Calculated properties

Crystal; Symmetry; System; Theory; Remark; Result; measured
ZrVSi2; P21/m; -; r2SCAN; -; mean density of states in a window of roughly ±0.2 eV centred on EF 0.549 states/eV per atom; -
SnGe; F-43m; -; revTPSS; -; "DOS at EF 0.026 states/eV per atom; E − E(C2/m) 6.87 meV per atom"; -
tungstia; Pm-3m; +1.6% axial strain along [001] at fixed cross-section; WC; -; "strain energy 6.974 meV per atom; tension-positive uniaxial stress 9.748 GPa"; -
Y4AsO4Cl; P2/m; ε_[010] = -0.5%, uniaxial; r2SCAN; -; computed energy gap 1.2 eV; -
Hf3Si3N8; R3; -; HSE06@PBE; -; computed smallest direct gap 4.127 eV; -
Hf3TiO8; Pm-3m; -; PBE+U; -; hole eff. mass (directional harmonic avg.) 0.732 m₀; -
ZrTiGe2; Amm2; -; SCAN; -; mean density of states in a window of roughly ±0.2 eV centred on EF 0.397 states/eV per atom; -
Cs3La3Si2Br4; Cc; -; PBE; -; d_avg (Br site to first-shell neighbours) 3.284 angstrom; -
VNb2TaC4; R3m; +0.5% uniaxial strain along [0001]; optB88-vdW; -; mean density of states in a window of roughly ±0.2 eV centred on EF 0.407 states/eV per atom; -
NbWS4; -; 2D sheet; r2SCAN; -; work function 6.0 eV; -
TaMo5; P2/m; -; PET-MAD-S 1.6 (machine-learned potential); -; ΔEf -0.1 eV atom⁻¹; -
Cd4S3Te; P3m1; (0001)-plane biaxial strain: -3.6%, cell clamped out of plane; LDA; -; "strain energy 31.28 meV per atom; mean biaxial stress (tension positive) -5.726 GPa"; -
BaPbO2S; P4/mmm; -; PW91; -; computed energy gap 0.0 eV; -
HfZrS4; -; 2D sheet, ε_biax = +1.5% in plane; PW91; -; conduction band minimum below the vacuum level 5.2 eV; -
rutile tin(IV) oxide; -; -; rigid-ion Morse (force field); without LO-TO splitting; highest phonon wavenumber at q = 0 (without LO–TO splitting) 857 cm^-1; highest zone-centre phonon = 779.5 cm⁻¹ (rutile, powder, 80 K, Raman spectroscopy)
AlVN2H; P-6m2; +2% biaxial strain in the (0001) plane; PBEsol; -; volume per atom 9 Å³ per atom; -